| Crystal | Space group | Case | Method | Result | expt. |
|---|---|---|---|---|---|
| arcanite (potassium sulfate) | - | (011) slab | r2SCAN | surface energy 0.4 J m-2 | - |
| Li3Zn2SbO6 | C2/m | - | r2SCAN | mean atomic volume 10 A^3/atom | - |
| SrAg8Cd3Zn12Ga8S32 | P1 | - | r²SCANh | mean atomic volume 21 A^3/atom | - |
| molybdenum | - | - | LDA | mean atomic volume 15 A^3/atom | volume = 15.59 Å³/atom (diffraction) |